First-principles data

Q: What does PBE give for TiZrN2 (P4/mmm, tetragonal)?
A: The volume is 11.0 Å³/atom.

Q: What does MACE-MPA-0+D3(BJ) (machine-learned potential) give for In2TeSe (R3m, rhombohedral)?
A: The volume is 32.3 Å³/atom.

Task: estimate the PBE result for NbSiC2 (Cm).
Answer: volume 11.9 Å³/atom

Task: estimate the PET-OMat-S (machine-learned potential) result for OsSbSe (P2_1/c, monoclinic).
Answer: volume 20.6 Å³/atom

Q: What does LDA give for Mg3CdPb2O8 (R-3m)?
A: The volume is 12.3 Å³/atom.

Task: estimate the PBE+D3 result for ZnSn3O4 (Amm2, orthorhombic).
Answer: volume 18.1 Å³/atom

Task: estimate the PBEsol result for NiTiSi2 (Pmn2_1, orthorhombic).
Answer: volume 12.7 Å³/atom

Q: What does r2SCAN+rVV10 give for Na2WO4 (Fd-3m)?
A: The volume is 13.2 Å³/atom.
When it is measured, the volume is 13.59 Å³/atom (298 K, diffraction).

Task: estimate the PET-OMAD-S (machine-learned potential) result for CuIr (P-6m2, hexagonal).
Answer: volume 13.0 Å³/atom

Q: What does PET-MAD-S 1.6 (machine-learned potential) give for Y2Ga4ScAlN8 (P3m1)?
A: The volume is 13.2 Å³/atom.

Q: What does MACE-MPA-0 (machine-learned potential) give for Fe2CoNi (P4/mmm)?
A: The volume is 11.5 Å³/atom.

Q: What does LDA give for SnCuO2 (P4mm, tetragonal)?
A: The volume is 13.7 Å³/atom.